First-principles data

We ran r²SCAN+rVV10 on β-SnSe in Cmcm, No. 63 (+2% uniaxial strain along [001]) and found that its atomic volume is 26.8 A^3/atom. As measured, unstrained SnSe (Fm-3m) has a volume of 27.27 Å³/atom (diffraction).

We ran PET-OMAD-S+D3(BJ) (machine-learned potential) on GaAl5P4N2 in Cm, No. 8 and found that its atomic volume is 16.2 A^3/atom.

We ran PBEsol on InGa6N7 in R3m, No. 160 and found that its atomic volume is 11.9 A^3/atom.

When Ga2Al4P3As3 in P3m1 is calculated with MACE-MPA-0 (machine-learned potential), the atomic volume is 22.2 A^3/atom.